First-principles data

vdW-DF3-opt2 run on AgAuF4 (space group I4/mcm) finished: cell volume per atom = 14.8 Å³/atom [measured: volume = 15.12 Å³/atom (diffraction)]